DFT results

HgPbCaO<sub>2</sub>Cl<sub>2</sub> (Cm, monoclinic) was studied in GGA-PBEsol, where its total (electronic + ionic) dielectric constant equals 15.5.
rubidium silver arsenide (Rb<sub>5</sub>AgAs<sub>2</sub>) (R-3m, rhombohedral) was studied in PET-OMat-S+D3(BJ) (machine-learned potential), where its bulk elastic modulus equals 17 GPa.
the Cr-Ir compound Cr<sub>3</sub>Ir (Pm-3n, cubic) (+1.5% isotropic strain within the (001) plane) was studied in mBEEF, where its near-Fermi-level density of states (DOS, window half-width ≈ 0.2 eV) equals 1.409 states/eV per atom, its elastic strain energy equals 8.526 meV per atom and its average in-plane stress (σ<sub>xx</sub> + σ<sub>yy</sub>)/2 (tensile > 0) equals 7.542 GPa.
the Fe-Rh-Ga compound FeRh<sub>2</sub>Ga (P4/mmm, tetragonal) was studied in GGA-PBEsol, where its formation energy equals -0.37 eV/atom.
Within HSE03, strontium magnesium phosphide (SrMg<sub>5</sub>P<sub>4</sub>) (P-3m1, trigonal) (under +2.25% shear between [11-20] and [0001]) is found to have a calculated direct gap E<sub>g</sub>,dir of 2.461 eV.
Within CHGNet 0.3.0 (machine-learned potential), barium lanthanum iridium oxide (Ba<sub>2</sub>LaIrO<sub>6</sub>) (C2/m, monoclinic) (+0.5% isotropic strain within the (001) plane) is found to have a V/N of 16.2 A^3/atom.
Within r²SCAN, PbCdSe2 (P3m1) (at 6 GPa) (remark: doubtful) is found to have an average electron effective mass of 0.77 mₑ.
the Fe-Pt-Pd-Ni compound FePtPdNi<sub>5</sub> (P4/mmm, tetragonal) was studied in PET-OMat-S (machine-learned potential), where its elastic stiffness coefficient c<sub>44</sub> equals 115.7 GPa, its ν (Hill average) equals 0.310, its longitudinal acoustic velocity (polycrystalline average) equals 5.218 km s⁻¹, its transverse elastic wave velocity in the polycrystal equals 2.739 km s⁻¹ and its θ<sub>D</sub> from elastic constants equals 396.5 K.
Within r²SCAN, hexagonal SrNiO3 (P63/mmc) (remark: doubtful: two programs disagree under PBEsol) is found to have a reflectance R at λ = 589 nm of 35.06 %, a k at 589 nm of 0.270 and an index of refraction at 193 nm of 1.540.
manganese iron hafnium germanide (MnFeHfGe<sub>2</sub>) (I-4m2, tetragonal) was studied in r²SCAN, where its near-Fermi-level density of states (DOS, window half-width ≈ 0.2 eV) equals 0.390 states/eV per atom, its spin polarization around the Fermi energy equals -6.39 % and its maximum site-projected spin moment equals 3.225 μ_B.
cobalt magnesium germanide (CoMgGe) (P4/nmm, tetragonal) was studied in GGA-PBEsol, where its formation energy equals -0.33 eV/atom.
Within GGA-PBEsol, lithium zinc indium selenide (LiZnInSe<sub>3</sub>) (Cm, monoclinic) is found to have a lowest optical phonon frequency at Γ (imaginary shown as negative) of 54.04 1/cm.
Within r²SCAN+D3(BJ), Ga2S3 (R-3m) (at 6 GPa) is found to have a unit cell dimension a of 3.464 Å, a lattice parameter c of 24.53 Å, a crystal density of 4.606 g/cc, a mean nearest-neighbour distance of 2.359 Å, a shortest Ga nearest-neighbour distance of 2.300 Å and a first-shell Ga bond distance (max.) of 2.300 Å. When Ga2S3 (Cc) at ambient pressure is measured, the density is 3.7 g/cm³.
A nanosheet of indium selenide (InSe) (+1.6% uniaxial strain along the shortest lattice vector) was studied in GLLB-SC, where its calculated bandgap equals 2.50 eV.
barium strontium iron oxide (BaSrFe<sub>4</sub>O<sub>8</sub>) (P-31m, trigonal) was studied in BEEF-vdW (remark: not the ground state; doubtful: it includes the strain energy of another functional's geometry), where its formation energy equals -1.77 eV/atom.
Within PET-MAD-S 1.6 (machine-learned potential), Sn<sub>3</sub>Pb<sub>2</sub>ZnTe<sub>5</sub>Se (Cm, monoclinic) is found to have a V/N of 33.2 A^3/atom.
hafnium titanium oxide (Hf<sub>3</sub>TiO<sub>2</sub>) (C2/m, monoclinic) was studied in HSE, where its near-Fermi-level density of states (DOS, window half-width ≈ 0.4 eV) equals 0.258 states/eV per atom.
Within GGA-PBEsol, VC (P-6m2) is found to have a V/N of 9.0 A^3/atom. As measured, VC (Fm-3m) has a volume of 9.14 Å³/atom (diffraction).
Within r²SCAN, the Mn-Ir-Ga compound MnIr<sub>2</sub>Ga<sub>4</sub> (R-3m, rhombohedral) is found to have a transverse elastic wave velocity in the polycrystal of 2.251 km s⁻¹ and a θ<sub>D</sub> from elastic constants of 304.4 K.
Within HSE, the V-W-Nb compound V<sub>2</sub>WNb<sub>2</sub> (R-3m, rhombohedral) is found to have a V/N of 15.5 A^3/atom.
Within r²SCAN, the Mo-Pt compound MoPt<sub>3</sub> (Pm-3m, cubic) (+0.75% isotropic strain within the (001) plane) is found to have a magnetic moment per atom of 0.53 μB per atom.
Within evGW0@PBEsol, C<sub>8</sub>H<sub>8</sub>N<sub>2</sub>Se<sub>2</sub> (C2/c, monoclinic) (pressure: 3 GPa) is found to have a calculated bandgap of 2.07 eV.
Within PET-OMat-S (machine-learned potential), the Ti-Co-Mg compound Ti<sub>2</sub>CoMg (F-43m, cubic) is found to have a lowest optical phonon frequency at Γ (imaginary shown as negative) of 128.4 1/cm.
Within GGA-PBEsol, the Zr-Pd-Au-In compound ZrPdAuIn (F-43m, cubic) (-1% isotropic strain within the (111) plane) is found to have a V/N of 17.9 A^3/atom.